Simulation summary

[HSEsol] zinc-blende GeSi, +1.2% (110) biaxial strain: theoretical Eg = 0.96 eV; vs experiment: Si0.5Ge0.5 (alloy, amorphous): optical gap 1.45 eV (film, hydrogenated a-Si,Ge:H, about 50 at.% Ge, glow discharge, Tauc plot)
[HSE06] orthorhombic Cl5Cs2IPbSn (Pmmm): theoretical minimum direct band gap = 1.946 eV
[PBEsol] cubic AlCo2Mo (Fm-3m): formation enthalpy = -0.20 eV per atom
[PBE] tetragonal O5VW (I4mm), at 3 GPa (remark: doubtful): maximum spin magnetic moment on a single atom = 0.146 μB
[PET-MAD-S 1.6 (machine-learned potential)] cubic ClCsO4 (F-43m): lowest optical-branch frequency at the BZ center (negative for an imaginary mode) = 58.95 cm-1
[vdW-DF2] LaRu3Pb2 (P6/mmm), at 6 GPa: net spin moment = 0.00 μ_B/atom
[PBEsol] ScInO3 (R-3): single-crystal elastic constant C13 = 77.14 GPa, single-crystal elastic constant C33 = 189.3 GPa, single-crystal elastic constant C44 = 47.28 GPa, Poisson's ratio (Hill) = 0.306, vL (polycrystal) = 6.487 km s⁻¹, polycrystalline shear wave velocity = 3.432 km s⁻¹
[LDA] B20 RuSi: V/N = 12.8 Å3/atom
[PBEsol] orthorhombic CdMgSeTe (Pmm2): formation enthalpy = -0.73 eV per atom
[PBEsol] trirutile Cr2O6W, spin-restricted: V/N = 9.7 Å3/atom; vs experiment: Cr2O6W (P42/mnm): volume 10.28 Å³/atom (diffraction)
[LDA] cubic LaO3V (Pm-3m), keeping the NdVO3 lattice: DOS near EF (about ±0.2 eV) = 0.507 states/eV per atom
[PBE] YAl4BN6 (P3m1), at 6 GPa: theoretical minimum direct band gap = 2.782 eV
[r2SCAN] Ga4PAs3 (R3m): ρ = 5.023 g/cm3, average nearest-neighbor distance = 2.415 angstrom, unit-cell edge length a = 3.968 angstrom, length of lattice vector c = 38.88 angstrom, mean distance between the gallium site and the 4 closest atoms = 2.430 angstrom
[PBE+D3(BJ)] NaCl-type LaP, +1.5% (001) biaxial strain (remark: doubtful): DOS near EF (about ±0.2 eV) = 0.105 states/eV per atom
[PBE+D3(BJ)] trigonal FPSn (P3m1): effective mass of electrons = 0.56 m0
[PBEsol] rhombohedral AlInO3 (R3m), -0.75% (10-10) biaxial strain: strain energy = 1.190 meV atom⁻¹, avg. in-plane stress (+ = tension) = -2.295 GPa
[PET-OMat-S (machine-learned potential)] BaSrHfSnO6 (F-43m), +0.75% uniaxial strain along [110]: strain energy = 0.567 meV atom⁻¹, uniaxial stress (tension positive) = 1.662 GPa
[HSE06] trigonal Mo2SeTe3 (P3m1): theoretical Eg = 0.99 eV
[r2SCAN] tetragonal Ba2FeNbO6 (P4/mmm) (remark: not the ground state): net spin moment = 0.47 μ_B/atom
[PBEsol] orthorhombic InNbS6Sr2 (Pmm2) (remark: doubtful: the gap is so narrow that the bands may be inverted): effective mass of electrons = 0.74 m0
[PBE0@PBE] In2GeSiO7 (Cm): theoretical minimum direct band gap = 4.704 eV
[PW91] rhombohedral AsIn5Sb4 (R3m): formation enthalpy = -0.15 eV per atom
[HSE06] trigonal BN2Sc (P3m1): theoretical Eg = 3.16 eV
[PET-OMAD-S+D3(BJ) (machine-learned potential)] cubic CsI6RbSn (F-43m): bulk modulus K = 17 GPa